Calculated properties

When Cd2S3SeZn2 in R3m (-1.5% uniaxial strain along [0001]) is calculated with r²SCAN+D3(BJ), the reciprocal of the direction-averaged inverse hole effective mass is 0.440 m₀.

We ran PBEsol on BaF2 (barium fluoride) in Pnma (on the lattice of PbF2) (remark: doubtful) and found that its reciprocal of the direction-averaged inverse hole effective mass is 1.922 m₀.

We ran PW91 on InN6Sc2Y3 in P2/m (-0.75% uniaxial strain along [100]) and found that its reciprocal of the direction-averaged inverse hole effective mass is 0.482 m₀.

We ran PBE on CdMnSSe in Cm and found that its reciprocal of the direction-averaged inverse hole effective mass is 0.211 m₀ and its highest spin moment of any atom is 4.203 μB.

When GeMg2N4Si in P21 (+1% biaxial strain in the (010) plane, other dimensions held) is calculated with PBEsol, the reciprocal of the direction-averaged inverse hole effective mass is 1.557 m₀ and the mean biaxial stress (tension positive) is 4.040 GPa.

We ran vdW-DF-C09 on Al5BN8Y2 in P3m1 (at 9 GPa) and found that its reciprocal of the direction-averaged inverse hole effective mass is 0.794 m₀.

We ran r²SCAN+D3(BJ)-ATM on TaIrO4 in P21/c (at 10 GPa) (remark: doubtful) and found that its reciprocal of the direction-averaged inverse hole effective mass is 1.126 m₀.

We ran r²SCAN+rVV10 on LaPb2TaO6 in Amm2 (remark: doubtful) and found that its reciprocal of the direction-averaged inverse hole effective mass is 0.887 m₀.

When HfO8Si2Sn in I-4m2 is calculated with WC, the reciprocal of the direction-averaged inverse hole effective mass is 2.351 m₀.

When CsInMoS4 in F-43m is calculated with SCAN, the reciprocal of the direction-averaged inverse hole effective mass is 0.793 m₀.

We ran r2SCAN on Cd3SSe2 in Cm (-0.5% uniaxial strain along [001]) and found that its reciprocal of the direction-averaged inverse hole effective mass is 0.331 m₀, its total energy per atom referenced to zero strain is 0.158 meV/atom and its axial stress under uniaxial loading (tensile positive) is -0.286 GPa.

We ran LDA on MgHfO3 (magnesium hafnate) in P4mm (on the lattice of MgTiO3) (remark: doubtful) and found that its reciprocal of the direction-averaged inverse hole effective mass is 1.258 m₀.

When GeSn5N8 in F-43m (+3% uniaxial strain along [001]) is calculated with LDA (remark: doubtful), the reciprocal of the direction-averaged inverse hole effective mass is 0.763 m₀.

When MgZnSi2O6 in Cm (+1% uniaxial strain along [010]) is calculated with PBEsol (remark: doubtful), the reciprocal of the direction-averaged inverse hole effective mass is 2.148 m₀.

When CdGa2S4 (cadmium thiogallate) in Fd-3m is calculated with PBEsol, the reciprocal of the direction-averaged inverse hole effective mass is 0.674 m₀, the Voigt–Reuss–Hill shear modulus is 26.82 GPa, the Young's modulus (Voigt–Reuss–Hill average) is 72.56 GPa, the stiffness matrix element C11 is 96.43 GPa and the stiffness matrix element C12 is 74.87 GPa. Experimentally, CdGa2S4 (I-4) has a hole mass of 0.59 m_e (single crystal, 10 K, analysis of measured exciton spectra).

When Ca3Ga2N4 in C2/c (on the lattice of Ca3Al2N4) is calculated with GLLB-SC, the reciprocal of the direction-averaged inverse hole effective mass is 0.704 m₀.

We ran LDA on GaInS3 in Cm and found that its reciprocal of the direction-averaged inverse hole effective mass is 0.873 m₀.

When GaInS2 in R3m (-2% biaxial strain in the (0001) plane) is calculated with LDA, the reciprocal of the direction-averaged inverse hole effective mass is 0.309 m₀, the total energy per atom referenced to zero strain is 6.851 meV/atom and the mean biaxial stress (tension positive) is -2.510 GPa.

When Ba3HfO9Ti2 in Pmm2 (+1.6% biaxial strain in the (001) plane) is calculated with LAK (remark: doubtful), the reciprocal of the direction-averaged inverse hole effective mass is 1.325 m₀.

We ran rev-vdW-DF2 on S6Ti2Zr in P-3m1 (on the lattice of ZrSn2S6) and found that its reciprocal of the direction-averaged inverse hole effective mass is 0.768 m₀.

When Mg4IBr7 in Cm is calculated with PBEsol, the reciprocal of the direction-averaged inverse hole effective mass is 1.024 m₀.

When TiS2 (titanium disulfide) in I-42d is calculated with PBEsol (remark: doubtful), the reciprocal of the direction-averaged inverse hole effective mass is 2.929 m₀.

We ran revPBE on Cd2MgS4Zn in I-4 and found that its reciprocal of the direction-averaged inverse hole effective mass is 0.444 m₀.

We ran PBE+D3(BJ) on CaCdCl4 in C2/m (remark: doubtful) and found that its reciprocal of the direction-averaged inverse hole effective mass is 1.545 m₀.